DFT results

DFT (PBEsol) predicts that HfZr2Ag [P4/mmm] has an energy of formation of -0.1 eV per atom.
HSE06 hybrid DFT gives rhombohedral SnWS₄ (tin tungsten sulfide) [R3m, rhombohedral] (remark: doubtful: it includes the strain energy of another functional's geometry) an energy of formation of -0.5 eV per atom.
N12 gives triclinic C₁₈H₁₆N₂O₄ [P1̄, triclinic] (remark: doubtful: it includes the strain energy of another functional's geometry) an energy of formation of -0.3 eV per atom.
r2SCAN meta-GGA predicts that rhombohedral Cr-Mn-Co-Al compound CrMnCo₄Al₂ [R3̄m, rhombohedral] (remark: doubtful: it includes the strain energy of another functional's geometry) has an energy of formation of -0.3 eV per atom.
mBEEF gives BaHfBi2O8 [C2/m] an energy of formation of -1.9 eV per atom.
OFR2 predicts that monoclinic UHf₂O₆ (uranium hafnium oxide) [C2/m, monoclinic] (remark: doubtful: it includes the strain energy of another functional's geometry) has an energy of formation of -3.5 eV per atom.
SCAN gives Pb2La2ZnW2O12 [R-3] (remark: doubtful: it includes the strain energy of another functional's geometry) an energy of formation of -2.5 eV per atom.
MACE-MPA-0 (machine-learned potential) gives orthorhombic Rh-Fe compound RhFe₃ [Pmmn, orthorhombic] an energy of formation of 0.1 eV per atom.
PET-OMAD-S (machine-learned potential) gives orthorhombic Rh-Au compound Rh₃Au [Cmmm, orthorhombic] an energy of formation of 0.2 eV per atom.
TM gives Au8Mg3 [C2/m] (remark: doubtful: it includes the strain energy of another functional's geometry) an energy of formation of -0.4 eV per atom.
DFT (PBEsol) predicts that L21 AlCo₂Ti has an energy of formation of -0.6 eV per atom. When AlCo2Ti (Fm-3m) is measured, the formation enthalpy is -220 kJ/mol, or -0.57 eV/atom (powder, 298 K, high-temperature direct synthesis calorimetry).
r2SCAN meta-GGA gives tetragonal AgBr₂CsI [I4/mmm, tetragonal] an energy of formation of -1.1 eV per atom.
MACE-MPA-0 (machine-learned potential) gives orthorhombic CoAlGe (cobalt aluminum germanide) [Imma, orthorhombic] an energy of formation of -0.3 eV per atom.
revTPSS predicts that rhombohedral ordered Mg₀.₅Hg₀.₅Se [R3m, rhombohedral] has an energy of formation of -0.7 eV per atom.
PET-OMAD-S (machine-learned potential) predicts that Sr3Ga2As4 [C2/m] has an energy of formation of -0.8 eV per atom.
SevenNet-0 (machine-learned potential) predicts that tetragonal ScTiRu₆B (scandium titanium ruthenium boride) [P4₂/mmc, tetragonal] has an energy of formation of -0.3 eV per atom.